| Formula | Symmetry | Case | Functional | Least direct gap by G0W0 from r2SCAN [eV] | Excess of the least direct gap over the band gap by G0W0 from r2SCAN [eV] | expt. |
|---|---|---|---|---|---|---|
| LaTaO4 (lanthanum tantalate) | C2/c, No. 15 | start: r²SCAN | G0W0@r²SCAN | 6.36 | 0.16 | - |
| YRhO3 | Pnma, No. 62 | start: r²SCAN | G0W0@r²SCAN | 2.12 | 0.00 | - |
| Lu2W3O12 | R-3c | start: r²SCAN | G0W0@r²SCAN | 7.65 | 0.03 | - |
| Ac3Sb2N | Pnma, No. 62 | start: r²SCAN | G0W0@r²SCAN | 0.67 | 0.00 | - |
| Y4PoTe5 | F222, No. 22 | start: r²SCAN | G0W0@r²SCAN | 1.52 | 0.00 | - |
| Be2SiC2 | P42/nmc, No. 137 | - | G0W0@r²SCAN | 2.18 | 0.22 | - |
| ordered CdSe0.2S0.8 | I4/m, No. 87 | start: r²SCAN | G0W0@r²SCAN | 1.34 | 0.30 | - |
| BaBeO2 | Cmce, No. 64 | start: r²SCAN | G0W0@r²SCAN | 6.52 | 0.13 | - |
| InAlO3 | Pnma, No. 62 | start: r²SCAN | G0W0@r²SCAN | 4.74 | 0.00 | - |
| Ga2Ge2S5 | Pna21, No. 33 | start: r²SCAN | G0W0@r²SCAN | 3.22 | 0.12 | - |
| SrSnO2 | Pmmn, No. 59 | start: r²SCAN | G0W0@r²SCAN | 2.45 | 0.08 | - |
| Mg4As2O | I4/mmm, No. 139 | start: r²SCAN | G0W0@r²SCAN | 2.77 | 0.37 | - |
| ZnInO(BO3) | Pnma, No. 62 | start: r²SCAN | G0W0@r²SCAN | 4.49 | 0.00 | - |
| Zn3V2O8 (zinc orthovanadate) | Cmce, No. 64 | - | G0W0@r²SCAN | 4.76 | 0.07 | band gap 2.96 eV (powder, UV-vis absorption edge with integrating sphere) |
| Zn2Be4SeS5 | Cm | start: r²SCAN | G0W0@r²SCAN | 4.69 | 0.29 | - |
| Mg3Sn3Sb2I12 | P3m1 | start: r²SCAN | G0W0@r²SCAN | 1.63 | 0.08 | - |
| Y2O2S (yttrium oxysulfide) | Immm, No. 71 | - | G0W0@r²SCAN | 5.36 | 0.35 | - |
| CaPtO3 | Cmcm, No. 63 | start: r²SCAN | G0W0@r²SCAN | 3.19 | 0.15 | - |
| Ga2TeSe | P63mc | start: r²SCAN | G0W0@r²SCAN | 1.53 | 0.00 | GaTe0.5Se0.5 (alloy, monoclinic, C2/m): band gap 1.8 eV (nanostructure, photoluminescence) |
| CdInAsTe | Pmc21, No. 26 | start: r²SCAN | G0W0@r²SCAN | 0.54 | 0.00 | - |
| Cd6Te5S | P3m1, No. 156 | start: r²SCAN | G0W0@r²SCAN | 1.40 | 0.00 | - |
| NaMg2Al2SbTe4 | C2, No. 5 | start: r²SCAN | G0W0@r²SCAN | 3.38 | 0.00 | - |
| CaAgSF | Pccm, No. 49 | start: r²SCAN | G0W0@r²SCAN | 3.26 | 0.02 | - |
| BaSr(O2)2 | C2/m | start: r²SCAN | G0W0@r²SCAN | 5.78 | 0.00 | - |
| ordered KMg0.5Zn0.5As | Ibam, No. 72 | start: r²SCAN | G0W0@r²SCAN | 2.01 | 0.04 | - |
| Y4O5Se | P-3m1, No. 164 | start: r²SCAN | G0W0@r²SCAN | 4.20 | 0.14 | - |
| thiogallate-type cadmium aluminum selenide | - | - | G0W0@r²SCAN | 3.71 | 0.00 | band gap 3.08 eV (13 K, optical energy gap) |
| Al5Rh3O12 | R3, No. 146 | start: r²SCAN | G0W0@r²SCAN | 3.65 | 0.06 | - |
| SrNb2Se4 | Pbcm | start: r²SCAN | G0W0@r²SCAN | 1.20 | 0.19 | - |
| NaCaP | F-43m | - | G0W0@r²SCAN | 3.24 | 0.14 | - |